Computed values

orthorhombic tridymite (SiO2) in C2221, -1% biaxial strain in the (001) plane / PBE+D3(BJ) / volume: 13 A^3/atom [measured: unstrained SiO2 (C2221): volume = 15.08 Å³/atom (diffraction)]
CsNa2CuS2 in P4mm / DFT-PBEsol / volume: 28 A^3/atom
Re3Ir in I4/mmm, -1% equibiaxial strain in (001) / DFT-PBE / volume: 15 A^3/atom
VN in P63mc, at 8 GPa / DFT-PBEsol / volume: 10 A^3/atom [measured: VN (Fm-3m) at ambient pressure: volume = 8.77 Å³/atom (diffraction)]
Mn6OsPtN2 in P4/mmm / PET-OMat-S (machine-learned potential) / volume: 12 A^3/atom
Na6LiAgS4 in C2/m, -2% equibiaxial strain in (010) / DFT-PBEsol / volume: 22 A^3/atom
brucite-type H2CdO2, +0.5% equibiaxial strain in (0001) / r2SCAN+D3(BJ) / volume: 10 A^3/atom [measured: unstrained H2CdO2 (Cm): volume = 9.85 Å³/atom (diffraction)]
orthorhombic nickel germanide, -0.8% strain applied along the [100] axis / DFT-PBE / volume: 14 A^3/atom [measured: unstrained NiGe (Pnma): volume = 13.40 Å³/atom (diffraction)]
TaSbSe5 in I4mm / DFT-PBEsol / volume: 45 A^3/atom
tetragonal perovskite PTO, +1% equibiaxial strain in (001) / DFT-PBEsol / volume: 13 A^3/atom [measured: unstrained PbTiO3 (P4mm): volume = 12.62 Å³/atom (298 K, diffraction)]
Ga4As3Bi in Pmm2, pressurized to 4 GPa / GFN1-xTB (tight binding) / volume: 25 A^3/atom
Sc3Tl in Pm-3m / LDA+U / volume: 21 A^3/atom
K2Ag3FeO4 in Ibam / PBE+U / volume: 19 A^3/atom
fluorite-type purple gold, pressurized to 8 GPa / EAM (force field) / volume: 18 A^3/atom [measured: AuAl2 (Fm-3m) at ambient pressure: volume = 18.00 Å³/atom (diffraction)]
delta-molybdenum mononitride in P6_3mc, -0.8% equibiaxial strain in (0001) / PET-OMat-S (machine-learned potential) / volume: 10 A^3/atom [measured: unstrained MoN (P63mc): volume = 10.01 Å³/atom (diffraction)]
PdTe2 (palladium ditelluride) in P-3m1, -2% strain applied along the [1-100] axis / MACE-MPA-0 (machine-learned potential) / volume: 25 A^3/atom [measured: unstrained PdTe2 (P-3m1): volume = 23.90 Å³/atom (113 K, diffraction)]
ordered AgMg0.5Hg0.5AsS3 in P1, +0.75% strain applied along the [100] axis / DFT (r2SCAN) / volume: 22 A^3/atom
PtCuOSe in R3m / DFT-PBEsol / volume: 14 A^3/atom
CaZn3O4 in Amm2, +1% equibiaxial strain in (010) / rigid-ion Morse (force field) / volume: 14 A^3/atom
ordered Sn0.5Ge0.25Si0.25O2 in Cmmm, -3% strain applied along the [010] axis / MACE-MPA-0+D3(BJ) (machine-learned potential) / volume: 10 A^3/atom
BeZn3Te4 in P3m1 / PBEsol+D3(BJ) / volume: 25 A^3/atom
Sc5YN6 in C2/m, +1% strain applied along the [100] axis / PET-OMat-S (machine-learned potential) / volume: 12 A^3/atom
LaScAl2O6 in I-42m / DFT-PBE / volume: 10 A^3/atom
Li4MnF7 in F-43m / SevenNet-0 (machine-learned potential) / volume: 13 A^3/atom